Simulation summary

| Formula | Symmetry | Case | Method | Remark | Volume [Å³/atom] | lab value |
|---|---|---|---|---|---|---|
| Ru3AgCu4 | P2/m | - | DFT-PBEsol | - | 12.9 | - |
| LaYAl2O6 | Pmma | Pmma site ordering, fraction of unlike pairs = 67% | DFT-r2SCAN | - | 10.5 | - |
| CdCrRh4Ga2 | P4/mmm | - | DFT-r2SCAN | - | 14.2 | - |
| Ar (argon) | Im-3m | 2 GPa | rVV10 | - | 28.5 | - |
| Au9CuAg2 | Cmmm | at 16 GPa | DFT-HSE06 | - | 15.6 | - |
| Zr6ZnBi2 | P-62m | - | DFT-HSE06 | - | 22.5 | - |
| Cu3Ga | Fm-3m | - | DFT-r2SCAN | - | 12.2 | - |
| Ag3Al5 | Pmmm | - | DFT-r2SCAN | - | 16.5 | - |
| YScN2 | C2/m | [010] axis strained uniaxially by -4.5% | DFT-PBEsol | - | 12.4 | - |
| ZrSn2S4Se2 | C2/m | +3% biaxial strain in the (001) plane | HSE06+D3 | - | 25.4 | - |
| C2HgN2O2 | Cmce | - | vdW-DF-cx | - | 14.9 | - |
| Ga3Al5PAs7 | R3m | at 4.5 GPa | DFT-HSE06 | - | 21.4 | - |
| ordered Mg0.125Hg0.875Te | I-42m | - | DFT-r2SCAN | - | 35.3 | - |
| Ga2BP2As | I-4m2 | - | PET-OMat-S (machine-learned potential) | - | 18.3 | - |
| Rb2ZnCl2Br2 | I4/mmm | - | SevenNet-l3i5 (machine-learned potential) | - | 31.8 | - |
| Ni2Cu3 | P-3m1 | - | DFT-r2SCAN | - | 12.4 | - |
| TiCuSiP | P4/nmm | - | DFT-r2SCAN | - | 13.6 | - |
| Be3HgS4 | P-43m | - | MS-PBEl | - | 17.2 | - |
| Pt4Co4Al | I4/mmm | - | DFT-r2SCAN | - | 13.4 | - |
| Nb2Ni2Zn3 | C2/m | +1% uniaxial strain along [010] | SevenNet-l3i5 (machine-learned potential) | - | 14.4 | - |
| Ti2RuNiBi2 | I-42d | -0.8% biaxial strain in the (001) plane | PET-MAD-S 1.6 (machine-learned potential) | - | 19.0 | - |
| Cu2Co3PtAl2 | Pmmm | - | DFT-r2SCAN | - | 12.3 | - |
| ZnHg2S3 | Cc | - | DFT-PBEsol | - | 23.2 | - |
| HfGeO4 | Pmmn | - | DFT-PBEsol | - | 10.4 | HfGeO4 (I41/a): volume 10.34 Å³/atom (diffraction) |
| ilmenite nickel titanate | R-3 | - | rigid-ion Morse (force field) | not the ground state | 10.4 | volume 10.08 Å³/atom (diffraction) |
| Rh2Mg2Sn | P-3m1 | - | vdW-DF3-opt1 | - | 18.3 | - |
| Y3Si7 | Cmmm | - | PET-MAD-S 1.6 (machine-learned potential) | - | 19.0 | - |
| Ti6NiAl | Pm-3 | - | optPBE-vdW | - | 15.9 | - |
| β-MoNi4 | - | [110] axis strained uniaxially by +1.5% | DFT-PBEsol | - | 11.3 | unstrained MoNi4 (I4/m): volume 11.66 Å³/atom (diffraction) |
| La2Ir4GeSn3 | P-4m2 | - | DFT-PBEsol | - | 20.8 | - |
| V2GaGe | P63/mmc | - | DFT-HSE06 | - | 15.4 | - |
| Cu6Pb | R-3m | - | PET-MAD-S 1.6 (machine-learned potential) | - | 14.0 | - |